DFT results

PET-MAD-S 1.6+D3(BJ) (machine-learned potential) run on Al4As3Sb (No. 38), cell parameters taken from Ga4As3Sb finished: compression modulus = 66 GPa
SevenNet-l3i5 (machine-learned potential) run on MgGaCH (P4/mmm) finished: compression modulus = 134 GPa
RPBE run on 4H-Ge (No. 194), initial structure: P63/mmc finished: compression modulus = 54 GPa; vs experimental value: Ge (diamond cubic, Fd-3m): bulk modulus = 77 GPa
WC run on half-Heusler ScNiBi finished: compression modulus = 102 GPa
PBE run on cadmium selenide (CdSe) (No. 225) finished: compression modulus = 60 GPa; vs experimental value: bulk modulus = 74 GPa (6-coordinate, high-pressure phase)
PBEsol run on cesium aluminum fluoride (CsAlF4) (No. 119) finished: compression modulus = 17 GPa
PET-OMat-S (machine-learned potential) run on FeCoPdNi (Pmmm) finished: compression modulus = 180 GPa
EAM (force field) run on W-Re compound W3Re (No. 10) finished: compression modulus = 443 GPa
PET-OMat-S+D3(BJ) (machine-learned potential) run on indium aluminum antimonide (InAlSb2) (No. 156) finished: compression modulus = 46 GPa
MACE-MPA-0 (machine-learned potential) run on hafnium zirconium nitride (Hf5ZrN6) (No. 123) finished: compression modulus = 277 GPa
EAM (force field) run on Au finished: compression modulus = 167 GPa; vs experimental value: bulk modulus = 167 GPa
MACE-MPA-0 (machine-learned potential) run on cobalt palladium silicide (Co2PdSi6) (No. 164) finished: compression modulus = 175 GPa
SevenNet-l3i5 (machine-learned potential) run on Au-Ag-Sn compound Au2AgSn (No. 187) finished: compression modulus = 86 GPa
PET-OMat-S (machine-learned potential) run on L12 YAl3 (No. 221) finished: compression modulus = 72 GPa
PBEsol run on cristobalite-type BPO4, cell parameters taken from BAsO4 finished: compression modulus = 45 GPa; vs experimental value: BPO4 (I-4): bulk modulus = 56 GPa (powder, high-pressure X-ray diffraction)
PET-OMat-S (machine-learned potential) run on ruthenium nickel silicide (Ru3NiSi4) (No. 146) finished: compression modulus = 206 GPa
PET-OMAD-S+D3(BJ) (machine-learned potential) run on In5AlP2As4 (No. 8) finished: compression modulus = 64 GPa
MACE-MPA-0 (machine-learned potential) run on Mg-Gd compound MgGd (No. 221), cell parameters taken from MgSc finished: compression modulus = 72 GPa
RPBE run on face-centered cubic Co finished: compression modulus = 184 GPa; vs experimental value: bulk modulus = 187 GPa (fcc)
MACE-MPA-0 (machine-learned potential) run on Li2TaSbO6 (No. 146) finished: compression modulus = 123 GPa
PBE run on beryllium zinc oxide (Be3ZnO4) (No. 121) finished: compression modulus = 185 GPa
PET-OMat-S (machine-learned potential) run on Ga3Al3N4As2 (Cm) finished: compression modulus = 115 GPa
GFN1-xTB (tight binding) run on In6P5As (Pmm2) finished: compression modulus = 65 GPa
MACE-MPA-0 (machine-learned potential) run on Fe-Co-Pt compound Fe4Co3Pt (No. 123) finished: compression modulus = 204 GPa